DFT results

AgGaSeTe in P3m1, trigonal
functional: GGA-PBEsol
lattice constant a: 3.839 Å
lattice constant c: 6.868 Å
density: 7.277 g/cm³
mean distance to the nearest neighbour: 2.753 Å
shortest distance between two atoms: 2.670 Å

Ti3Nb2N5 in I4/mmm, P substituting for N (next to 6 Ti), 20% P
functional: GGA-PBEsol
lattice constant a: 3.074 Å
lattice constant c: 23.90 Å
mean distance from the doped site to its 6 nearest neighbours: 2.498 Å
change in volume per atom: 15.00 %

InGaSb2 in P1
functional: GGA-PBEsol
lattice constant a: 4.455 Å
lattice constant b: 7.766 Å
lattice constant c: 11.79 Å

W2Mo2SSe7 in Cm, V substituting for Mo (site 2 of 2), 12.5% V
functional: PBE+D3(BJ)
lattice constant a: 25.76 Å
lattice constant b: 3.269 Å
lattice constant c: 5.655 Å
mean distance from the doped site to its 6 nearest neighbours: 2.470 Å
change in volume per atom: -0.679 %

GaNb4Se8 in F-43m
functional: GGA-PBE
lattice constant a: 10.53 Å
experiment: a = 10.42 Å (300 K, synchrotron powder X-ray diffraction at ambient pressure)

SiGe in C2/m
functional: GGA-PBEsol
lattice constant a: 13.03 Å
lattice constant b: 3.931 Å
lattice constant c: 6.802 Å
density: 3.901 g/cm³
mean distance to the nearest neighbour: 2.385 Å
β of the conventional cell: 100.1 °

RuCo₄Si₁₀ in C2/m, monoclinic, cobalt-site iron (site 1 of 2), substitution level 1/8
functional: GGA-PBE
lattice constant a: 6.747 Å
lattice constant b: 18.84 Å
lattice constant c: 3.801 Å
mean distance from the doped site to its 8 nearest neighbours: 2.345 Å
change in volume per atom: 0.092 %

half-Heusler yttrium platinum bismuthide
functional: LDA
lattice constant a: 6.604 Å
experiment: a = 6.64 Å (half-Heusler (MgAgAs type), single crystal, X-ray diffraction)